Simulation summary

According to PBEsol, hexagonal VB2 (-1.6% axial strain in the [1-100] direction) has an average volume per atom of 7.6 Å^3/atom. Measurements on unstrained VB2 (P6/mmm) find a volume of 7.93 Å³/atom (295 K, diffraction).